Simulation summary

We ran GGA-PBEsol on CsKMoOF5 (space group Imm2) ((010) biaxial strain, ε = -2%) and found that its magnetic moment per atom is 0.11 μB per atom.

When TaCoSe5 (space group Cmcm) (on the lattice of TaCoTe5) is calculated with optB88-vdW, the magnetic moment per atom is 0.20 μB per atom.

We ran GGA-PBEsol on Rh2CoPtAl4 (space group R-3m) ((0001) biaxial strain, ε = +2%) and found that its magnetic moment per atom is 0.13 μB per atom.

When MgV2O5 (space group Cmcm) is calculated with LAK, the magnetic moment per atom is 0.25 μB per atom.

When GdPdGa (space group P-62m) is calculated with HISS, the magnetic moment per atom is 2.53 μB per atom.

We ran GGA-PBEsol on Sc6CoNi (space group Pmmm) and found that its magnetic moment per atom is 0.07 μB per atom.

When WCo7 (space group Fm-3m) ((001) biaxial strain, ε = -1%) is calculated with v2-sregTM, the magnetic moment per atom is 1.04 μB per atom.

When V3GaC (space group Pm-3m) is calculated with MS-B86bl, the magnetic moment per atom is 0.45 μB per atom.

We ran PBEsol+SOC on UAu2Si2 (space group P4/nmm) (remark: not the ground state) and found that its magnetic moment per atom is 0.44 μB per atom.

We ran r2SCANh on CsTmS2 (space group R-3m) (+1% biaxial strain in the (0001) plane) and found that its magnetic moment per atom is 0.50 μB per atom.

When HfVSe3Te (space group Pm) (alternating spin-up and spin-down (001) planes) is calculated with r2SCAN+D3(BJ), the magnetic moment per atom is 0.03 μB per atom.

When Co3PtNi2 (space group I4_1/amd) ((001) biaxial strain, ε = +2.4%) is calculated with r2SCAN-L, the magnetic moment per atom is 1.19 μB per atom.

We ran r²SCAN on PdFeOTe (space group Pmmn) (ferromagnetic alignment) and found that its magnetic moment per atom is 0.96 μB per atom.

We ran PBEsol+SOC on HfVO4 (space group P4/nmm) and found that its magnetic moment per atom is 0.17 μB per atom.

We ran r²SCAN on TaMn2In (space group P4/mmm) (spins alternating (001) planes) and found that its magnetic moment per atom is 0.15 μB per atom.

When oxygen (space group P4_12_12) is calculated with DFT-LDA, the magnetic moment per atom is 1.00 μB per atom.

We ran r2SCAN-L on FePt3Ni2 (space group P1) (P1-type ordering) and found that its magnetic moment per atom is 0.93 μB per atom.

We ran MVS on Fe5Si (space group P-62m) (fixed Ni5Si cell) and found that its magnetic moment per atom is 2.07 μB per atom.

When LaNiO2 (space group P4/mmm) (uniaxial strain ε = +2.4% along [001]) is calculated with GGA-PBEsol, the magnetic moment per atom is 0.04 μB per atom.

When Ir4PtNi (space group Pm) is calculated with HSEsol, the magnetic moment per atom is 0.43 μB per atom.

We ran DFT-LDA on USbBi (space group P4/nmm) ((001) biaxial strain, ε = +2.4%) and found that its magnetic moment per atom is 0.00 μB per atom.

When HoFe3B2 (space group P6/mmm) is calculated with DFT-LDA (remark: doubtful: a reported test of magnetic order or of stability may not show what is said of it), the magnetic moment per atom is 1.07 μB per atom.

When VPd6In (space group P4/mmm) is calculated with r2SCAN+SOC, the magnetic moment per atom is 0.14 μB per atom.

We ran PBEsol+SOC on NpCo2Ge2 (space group I4/mmm) and found that its magnetic moment per atom is 0.71 μB per atom.

We ran LAK on Pt4NiCu5 (space group P4/mmm) ((001) biaxial strain, ε = +1%) and found that its magnetic moment per atom is 0.10 μB per atom.

We ran HISS on Fe2MnNi4 (space group Imm2) and found that its magnetic moment per atom is 1.79 μB per atom.

We ran r²SCAN on CrRh3 (space group Pm-3m) (+3.6% strain along [111], no Poisson relaxation) and found that its magnetic moment per atom is 0.45 μB per atom.

We ran LDA+U on Ca2VO4 (space group Pbam) (alternating spin-up and spin-down (010) planes) and found that its magnetic moment per atom is 0.00 μB per atom.

We ran r²SCAN on Li3CuF6 (space group R3) (remark: doubtful: the cells may be in different spin or electronic states, so their differences needn't come from the stated change) and found that its magnetic moment per atom is 0.20 μB per atom.

When WCoNi6 (space group P4/mmm) is calculated with PBEsol+SOC, the magnetic moment per atom is 0.34 μB per atom.

In the lab, FePt (P4/mmm) shows a net moment of 1.7 μB/atom. We ran HSE on iron platinum (space group Pmma) and found that its magnetic moment per atom is 0.00 μB per atom.

We ran r²SCAN on Co3Si (space group Pm-3m) and found that its magnetic moment per atom is 1.13 μB per atom.